Simulation summary

r2SCAN gives Li4BaMgSi2 in Pmm2 (-2.4% biaxial strain in the (100) plane) an energy relative to the unstrained cell of 6.540 meV/atom and a mean in-plane stress, positive in tension of -1.887 GPa.
SevenNet-l3i5 (machine-learned potential) predicts that CoPt$_{2}$Si$_{6}$ in P-3m1, no. 164 has a formation energy of -0.5 eV/atom.
r²SCAN+D3(BJ) predicts that Mg$_{2}$SSe in P3m1, no. 156 (2 GPa) has a volume of 23 Å³/atom.
optB88-vdW gives RuOs in Cmmm, no. 65 a net magnetic moment of 0.4 μB/atom.
EAM (force field) gives PtNi$_{3}$Cu$_{2}$Al$_{4}$ in P3m1, no. 156 ((10-10) biaxial strain, ε = -0.5%) an energy relative to the unstrained cell of 0.182 meV/atom and a mean in-plane stress, positive in tension of -0.392 GPa.
GW (G₀W₀@PBE) gives zinc-blende GaN in F-43m (+2.4% biaxial strain in the (001) plane) a calculated smallest direct gap of 2.597 eV. Experimentally, unstrained GaN (zincblende, F-43m) has a band gap of 3.3 eV (low temperature).
MACE-MPA-0 (machine-learned potential) gives a two-dimensional (2D) nanosheet of B$_{2}$PN (in-plane strain: +3%, biaxial) (remark: doubtful: it relaxed to a cell whose proportions differ from the given one's by over 8%; without LO-TO splitting) a highest zone-center phonon frequency of 884 cm-1.
PBE+D3(BJ) predicts that Bi2Sb2S3Te3 in Cm (+2% biaxial strain in the (010) plane, other dimensions held) has a hole mass (harmonic mean over directions) of 0.275 m_e, an energy relative to the unstrained cell of 4.997 meV/atom and a mean in-plane stress, positive in tension of 1.315 GPa.
MACE-MPA-0 (machine-learned potential) predicts that Hf$_{5}$ZrC$_{2}$N$_{4}$ in P-3m1, no. 164 has a lowest optical phonon at the zone centre (negative if imaginary) of 66.07 cm⁻¹.
PBE predicts that HfZrN2 in P-6m2 has a lattice constant a of 3.171 Å, a lattice constant c of 5.469 Å, a density of 10.38 g/cm³, a mean distance to the nearest neighbour of 2.278 Å, a shortest distance from Hf to its first shell of neighbours of 2.272 Å and a longest distance from Hf to its first shell of neighbours of 2.272 Å.
LDA gives Sn2Ge3Si3 in P3m1 a formation energy of 0.1 eV/atom.
GW (G₀W₀@PBE) gives CdI2-type tin(IV) selenide (uniaxially strained by +1.5% along [11-20]) a calculated smallest direct gap of 1.128 eV. In experiments on unstrained SnSe2 (CdI2 type (C6), P-3m1), the smallest direct gap is 1.62 eV (direct transition, optical absorption).
vdW-DF gives FeCoNi2 in Pmm2 a volume of 12 Å³/atom.
MACE-MPA-0 (machine-learned potential) gives Mg$_{3}$BiPAs$_{2}$ in P-6m2, no. 187 a shear modulus (Hill average) of 10.08 GPa, a Young's modulus (Hill average) of 28.01 GPa, an elastic constant C11 of 64.11 GPa, an elastic constant C12 of 52.18 GPa, an elastic constant C13 of 10.34 GPa and an elastic constant C33 of 107.6 GPa.
PBEsol gives Cd$_{3}$MgSn$_{2}$O$_{8}$ in Pm, no. 6 ((100) biaxial strain, ε = +2%) a mean electron effective mass of 0.17 m_e.
PBEsol predicts that Pb2HfSnO6 in Pmm2 has a mean electron effective mass of 0.34 m_e.
PBEsol gives PtNiCo$_{2}$ in P4mm, no. 99 (keeping the PtNiSi$_{2}$ lattice) a net magnetic moment of 1.1 μB/atom.
PBEsol gives Sn$_{2}$S$_{3}$Te in R-3m, no. 166 (uniaxially strained by +1% along [11-20]) a lattice constant a of 7.721 Å, a lattice constant c of 17.73 Å, a density of 4.984 g/cm³, a mean distance to the nearest neighbour of 2.638 Å, a shortest distance from S to its first shell of neighbours of 2.574 Å and a longest distance from S to its first shell of neighbours of 2.612 Å.
TPSS predicts that TiAlP$_{2}$ in P-4m2, no. 115 has a density of states within about 0.2 eV of the Fermi level of 0.710 states/eV per atom, a mean Fermi velocity of 2.325 10⁵ m/s, a spin polarisation near the Fermi level of 71.64 % and a largest spin moment on one atom of 0.713 μB.
WC gives ScInAl$_{2}$O$_{6}$ in R3, no. 146 (-4.5% uniaxial deformation along [0001], cell otherwise fixed) a hole mass (harmonic mean over directions) of 0.894 m_e.
PET-OMat-S (machine-learned potential) gives Si$_{5}$GeN$_{8}$ in Pm, no. 6 a formation energy of -1.0 eV/atom.
revPBE+D3 predicts that a two-dimensional (2D) nanosheet of bismuth trisulfide (Bi$_{2}$S$_{3}$) has an electron affinity of 5.1 eV.
EAM (force field) predicts that Ti2WMoAl12 in I4/mmm (remark: doubtful: it relaxed to a cell whose proportions differ from the given one's by over 8%) has a shear modulus (Hill average) of 24.17 GPa, a Young's modulus (Hill average) of 64.55 GPa, an elastic constant C11 of 107.6 GPa, an elastic constant C12 of 41.75 GPa, an elastic constant C13 of 52.59 GPa and an elastic constant C33 of 80.80 GPa.
MACE-MPA-0 (machine-learned potential) gives Ca3ZnF8 in Cmmm a volume of 15 Å³/atom.
PBE predicts that BeCd$_{2}$S$_{2}$Se in P3m1, no. 156 has a formation energy of -0.6 eV/atom.
PBEsol gives K$_{3}$TaNb$_{2}$O$_{9}$ in Cmmm, no. 65 ((001) biaxial strain, ε = -0.8%) an energy relative to the unstrained cell of 2.720 meV/atom and a mean in-plane stress, positive in tension of -4.012 GPa.
rev-vdW-DF2 predicts that ZnSnS$_{2}$ in P4mm, no. 99 has a mean Fermi velocity of 4.296 10⁵ m/s.
PET-OMAD-S+D3(BJ) (machine-learned potential) predicts that selenium (Se) in P3$_{1}$21, no. 152 (uniaxially strained by -2% along [11-20]) has a volume of 22 Å³/atom. Experimentally, unstrained Se (P3221) has a volume of 27.10 Å³/atom (diffraction).
PET-MAD-S 1.6 (machine-learned potential) gives WMoO$_{6}$ in P4mm, no. 99 a lowest optical phonon at the zone centre (negative if imaginary) of -177.1 cm⁻¹.
PBE gives WMo$_{6}$C$_{7}$ in Cm, no. 8 ((100) biaxial strain, ε = -1%) a density of states within about 0.4 eV of the Fermi level of 0.215 states/eV per atom, an energy relative to the unstrained cell of 5.100 meV/atom and a mean in-plane stress, positive in tension of -7.938 GPa.
PBEsol predicts that Pd8Ge3Si in Pmm2 (at 4 GPa) has a volume of 14 Å³/atom.
PET-OMat-S+D3(BJ) (machine-learned potential) gives Al$_{4}$SeS$_{3}$ in P3m1, no. 156 (remark: without LO-TO splitting) a highest zone-center phonon frequency of 483 cm-1.